CaAl2Si2-type As₂BaCd₂ / the RPA on formation and cohesion (on PBEsol's orbitals) / cohesive energy by the RPA: 2.59 eV per atom
La-Cd compound La₃Cd (space group Pm3̄m, #221), ISPIN = 1 / r²SCAN / shear modulus: 20 GPa / Young's modulus: 50 GPa
rock salt cadmium telluride / r²SCAN / volume: 28 Å³ per atom [experiment: CdTe (F-43m): volume = 34.01 Å³/atom (diffraction)]
Tl2AgCuF6 (space group Fm-3m) / r2SCANh / calculated least direct gap: 1.56 eV / density: 7.51 g/cm³